We ran SCAN+rVV10 on a neutral Y-on-Li antisite (site 2 of 2) in Li2YScSe4 (#10) (32-atom cell, chemical potentials of the pure elements) (remark: doubtful: it includes the strain energy of another functional's geometry) and found that its formation energy is -0.6 eV.
We ran DFT (r2SCAN) on thortveitite (Sc2Si2O7) (#12) and found that its lattice parameter a is 6.524 Å, its lattice constant b is 8.520 Å, its lattice constant c is 4.694 Å and its ∠(a, c) of the conventional cell is 102.7 degrees. In the lab, it shows a = 6.505, b = 8.501, c = 4.68 Å (295 K, powder X-ray diffraction, on the paper's own axes).
We ran HLE17 on a Ge-on-Ga substitution in ScGa2AlN4 (#65) (site fraction 1/8) and found that its theoretical largest spacing between adjacent energy levels near the Fermi level is 0.348 eV and its theoretical E_LUMO − E_HOMO is 0.000 eV.
When Hf substituting for Cu in CuPN2 (I-42d) (1 in 10) is calculated with DD-r²SCANH (remark: doubtful: the run may have ended in a false, metastable or unconverged electronic or spin state), the theoretical largest spacing between adjacent energy levels near the Fermi level is 1.823 eV, the theoretical E_LUMO − E_HOMO is 0.000 eV, the net spin magnetization integrated over the cell is 3 Bohr magnetons and the highest spin moment of any atom is 0.688 Bohr magnetons.
When a Cu-on-Au substitution in BaAu2Sn (#194) (6.25% Cu substitution) is calculated with r²SCAN+SOC, the density of states N(E) averaged over approximately E_F ± 0.4 eV is 0.448 states/eV per atom.
When Ti5V3O16 (#1) is calculated with WC, the theoretical band-gap energy is 0.0 eV.
We ran DFT (r2SCAN) on an O-on-N substitution (next to 3 Al and 1 Sc) in ScGaAlN3 (#186) (site fraction 1/18) (remark: doubtful: the moment doesn't fit the electron count, so bands are partly filled on this k-mesh) and found that its net spin magnetization integrated over the cell is 0.805 Bohr magnetons and its highest spin moment of any atom is 0.108 Bohr magnetons.
When the (110) surface of RhPd5 (P4/mmm) (7.7 Å film) is calculated with vdW-DF-cx, the electron work function is 5.3 eV.
When a neutral P vacancy in MgCuP (#216) (24-atom cell, chemical potentials of the pure elements) is calculated with DFT-PBEsol (remark: doubtful), the formation energy is 1.6 eV.
We ran DFT-PBEsol on a neutral Pt vacancy in SrPt2Zn4 (#136) (28-site supercell) and found that its density of states N(E) averaged over approximately E_F ± 0.4 eV is 0.316 states/eV per atom.
When Rb2IrF6 (#225) is calculated with MVS, the highest spin moment of any atom is 0.702 Bohr magnetons.
We ran SG4 on a neutral Ga-on-Al antisite in Ga3AlP3Sb (Amm2) (32-atom cell, from the pure elements) (remark: doubtful: it includes the strain energy of another functional's geometry) and found that its formation energy is 0.0 eV.
We ran DFT (r2SCAN) on the (100) surface of BaTiRhP2 (I-4m2) (7.9 Å film) and found that its density of states N(E) averaged over approximately E_F ± 0.2 eV is 0.617 states/eV per atom.
When a neutral As vacancy in Sr5BiAs2 (#140) (32-atom cell, chemical potentials of the pure elements) is calculated with SevenNet-l3i5 (machine-learned potential), the formation energy is 2.9 eV.
When In2GaP3 (Cm) is calculated with hybrid DFT (HSE06), the ΔE_f is -0.4 eV/atom.
We ran DFT (r2SCAN) on a neutral In-on-P antisite (next to 1 Al and 3 In) in InAl3P3As (#160) (32-site supercell) and found that its average outward movement of the atoms coordinating the defect site is 0.170 Å and its maximum host-atom displacement Δr_max is 0.391 Å.
We ran optPBE-vdW on Ag9GaSn17 (#107) and found that its density of states N(E) averaged over approximately E_F ± 0.4 eV is 0.394 states/eV per atom.
When a Co-on-Rh substitution (site 2 of 2) in RhSi2 (#12) (site fraction 1/12) is calculated with PET-OMat-S (machine-learned potential), the substitution energy E_sub is 0.2 eV.
When the (11-20) surface of ZrTi2VN4 (R-3m) (6.0 Å film) is calculated with DFT (r2SCAN), the avg. NN distance r_NN is 1.987 Å, the height difference between the highest and lowest nuclei in the film is 4.814 Å and the shortest interatomic contact is 1.899 Å.
When the (11-20) surface of MgScCu2Ga2 (P-3m1) (6.4 Å film) is calculated with DFT (r2SCAN), the surface energy per unit area is 1.5 J/m2.
When a (0001)-oriented surface of Cu3In2 (#164) (16.1-Å-thick slab) is calculated with vdW-DF3-opt1 (remark: doubtful: it includes the strain energy of another functional's geometry), the surface energy per unit area is 1.1 J/m2.
When a (100) film of CaRuSn (about 9 Å thick (on the ordered crystal's own axes), with Sr for the outermost Ca) is calculated with DFT-PBEsol, the theoretical band-gap energy is 0.0 eV.
When neutral interstitial Au in Au2Zn3Sn2 (#194) (42-site supercell) is calculated with DFT-PBEsol (remark: doubtful: a label or description may not fit the structure that was computed), the density of states N(E) averaged over approximately E_F ± 0.4 eV is 0.316 states/eV per atom.
We ran r²SCAN+rVV10 on a P-on-O substitution in Li5AuO4 (#12) (site fraction 1/16) and found that its net spin magnetization integrated over the cell is 1 Bohr magnetons and its highest spin moment of any atom is 0.404 Bohr magnetons.